Calculated properties

With MACE-MPA-0 (machine-learned potential), we obtain for ScMg<sub>2</sub>TaO<sub>6</sub> in Fm-3m (remark: without LO-TO splitting) a highest-frequency Γ mode without LO–TO splitting of 903 cm^-1.
Calculations on Pb<sub>2</sub>GeSi in C222 with PET-MAD-S 1.6 (machine-learned potential) (remark: without LO-TO splitting) yield a highest-frequency Γ mode without LO–TO splitting of 209 cm^-1.
Calculations on In<sub>2</sub>GaTe<sub>2</sub>Se in Immm with PET-MAD-S 1.6 (machine-learned potential) (remark: without LO-TO splitting) yield a highest-frequency Γ mode without LO–TO splitting of 134 cm^-1.
Calculations on Al2TaVO8 in Cm with PET-OMat-S (machine-learned potential) (remark: without LO-TO splitting) yield a highest-frequency Γ mode without LO–TO splitting of 968 cm^-1.
Experiment gives InAs (P63mc) a highest zone-centre phonon of 217.2 cm⁻¹ (nanostructure, 78 K, Raman scattering). Calculations on wurtzite indium arsenide (under biaxial strain of +2.4% in the (11-20) plane, other dimensions fixed) with SevenNet-l3i5 (machine-learned potential) (remark: without LO-TO splitting) yield a highest-frequency Γ mode without LO–TO splitting of 197 cm^-1.
With DFT (r2SCAN), we obtain for Li<sub>2</sub>PdIn in F-43m (remark: without LO-TO splitting) a highest-frequency Γ mode without LO–TO splitting of 374 cm^-1.
With DFT (PBEsol), we obtain for MnFe in P4/mmm (under biaxial strain of -1.5% in the (100) plane) (remark: doubtful; without LO-TO splitting) a highest-frequency Γ mode without LO–TO splitting of 188 cm^-1.
With SevenNet-0 (machine-learned potential), we obtain for Ca2TiSnO6 in P4/mmm (remark: without LO-TO splitting) a highest-frequency Γ mode without LO–TO splitting of 786 cm^-1.
Calculations on NaCl-type tin monoselenide (under biaxial strain of -0.75% in the (001) plane) with rev-vdW-DF2 (remark: without LO-TO splitting) yield a highest-frequency Γ mode without LO–TO splitting of 38 cm^-1.
Experiment gives C (diamond, Fd-3m) a highest zone-centre phonon of 1331 cm⁻¹ (Raman). With MACE-MPA-0 (machine-learned potential), we obtain for lonsdaleite (carbon) (remark: without LO-TO splitting) a highest-frequency Γ mode without LO–TO splitting of 1233 cm^-1.
With EAM (force field), we obtain for CoCu in P4/nmm (remark: without LO-TO splitting) a highest-frequency Γ mode without LO–TO splitting of 300 cm^-1.
With CHGNet 0.3.0 (machine-learned potential), we obtain for cubic perovskite PbSnO3 in Pm-3m (remark: without LO-TO splitting) a highest-frequency Γ mode without LO–TO splitting of 544 cm^-1.
Calculations on 1T-hafnium diselenide (under biaxial strain of +3% in the (0001) plane, other dimensions fixed) with DFT-LDA (remark: without LO-TO splitting) yield a highest-frequency Γ mode without LO–TO splitting of 204 cm^-1.
With DFT-LDA, we obtain for InB2N3 in P63/mcm (remark: without LO-TO splitting) a highest-frequency Γ mode without LO–TO splitting of 1193 cm^-1.
In experiments on unstrained GaAs (F-43m), the highest zone-centre phonon is 268.2 cm⁻¹ (far-infrared ellipsometry). Calculations on zinc-blende gallium arsenide (+1.5% uniaxial deformation along [110]) with MACE-MPA-0 (machine-learned potential) (remark: without LO-TO splitting) yield a highest-frequency Γ mode without LO–TO splitting of 246 cm^-1.
In the lab, GaSb (F-43m) shows a highest zone-centre phonon of 226 cm⁻¹ (by Raman scattering, on a bulk sample). Calculations on zinc-blende gallium antimonide (under biaxial strain of +0.8% in the (110) plane) with DFT-LDA (remark: without LO-TO splitting) yield a highest-frequency Γ mode without LO–TO splitting of 223 cm^-1.
With PET-OMat-S (machine-learned potential), we obtain for FeCo8Ni in P3m1 (remark: without LO-TO splitting) a highest-frequency Γ mode without LO–TO splitting of 276 cm^-1.
When BaO (Fm-3m) at ambient pressure is measured, the highest zone-centre phonon is 146 cm⁻¹ (infrared TO mode). Calculations on B1 barium oxide (at 2 gigapascals) with DFT (r2SCAN) (remark: without LO-TO splitting) yield a highest-frequency Γ mode without LO–TO splitting of 133 cm^-1.
With PBE+D3(BJ), we obtain for ZrPI in P3m1 (remark: without LO-TO splitting) a highest-frequency Γ mode without LO–TO splitting of 320 cm^-1.
With PET-OMat-S (machine-learned potential), we obtain for Fe<sub>3</sub>NiB<sub>4</sub> in Pm (remark: without LO-TO splitting) a highest-frequency Γ mode without LO–TO splitting of 769 cm^-1.
Calculations on ZnSnO<sub>2</sub> in P2<sub>1</sub>/m with DFT-LDA (remark: without LO-TO splitting) yield a highest-frequency Γ mode without LO–TO splitting of 596 cm^-1.
Calculations on In2SeS in P-6m2 (+1% biaxial strain in the (0001) plane) with PBE+D3(BJ) (remark: without LO-TO splitting) yield a highest-frequency Γ mode without LO–TO splitting of 268 cm^-1.
Calculations on AgZn2OH3 in P4/mmm with MACE-MPA-0 (machine-learned potential) (remark: without LO-TO splitting) yield a highest-frequency Γ mode without LO–TO splitting of 922 cm^-1.
With DFT (PBEsol), we obtain for CaGa<sub>2</sub> in P6<sub>3</sub>/mmc (remark: without LO-TO splitting) a highest-frequency Γ mode without LO–TO splitting of 239 cm^-1.
Calculations on CdZnS2 in R3m with PET-OMAD-S (machine-learned potential) (remark: without LO-TO splitting) yield a highest-frequency Γ mode without LO–TO splitting of 322 cm^-1.
With MACE-MPA-0 (machine-learned potential), we obtain for Zn<sub>6</sub>Te<sub>5</sub>O in P31m (remark: without LO-TO splitting) a highest-frequency Γ mode without LO–TO splitting of 405 cm^-1.
With DFT-LDA, we obtain for a two-dimensional crystal of TiSe<sub>2</sub> (titanium diselenide) (remark: without LO-TO splitting) a highest-frequency Γ mode without LO–TO splitting of 314 cm^-1.
Experimentally, InN (F-43m) has a highest zone-centre phonon of 457 cm⁻¹ (film, Raman scattering). With DFT (PBEsol), we obtain for zinc-blende indium nitride (remark: without LO-TO splitting) a highest-frequency Γ mode without LO–TO splitting of 451 cm^-1.
With DFT (PBE), we obtain for CdZnO<sub>2</sub> in R3m (under biaxial strain of -1.5% in the (10-10) plane) (remark: without LO-TO splitting) a highest-frequency Γ mode without LO–TO splitting of 519 cm^-1.
With DFT (PBE), we obtain for Ga<sub>2</sub>BAs<sub>3</sub> in Imm2 (remark: without LO-TO splitting) a highest-frequency Γ mode without LO–TO splitting of 588 cm^-1.
Calculations on Au<sub>2</sub>CuIn in P4/mmm with PET-MAD-S 1.6 (machine-learned potential) (remark: without LO-TO splitting) yield a highest-frequency Γ mode without LO–TO splitting of 154 cm^-1.
Calculations on Sc2YN3 in I4/mmm with DFT (PBEsol) (remark: without LO-TO splitting) yield a highest-frequency Γ mode without LO–TO splitting of 587 cm^-1.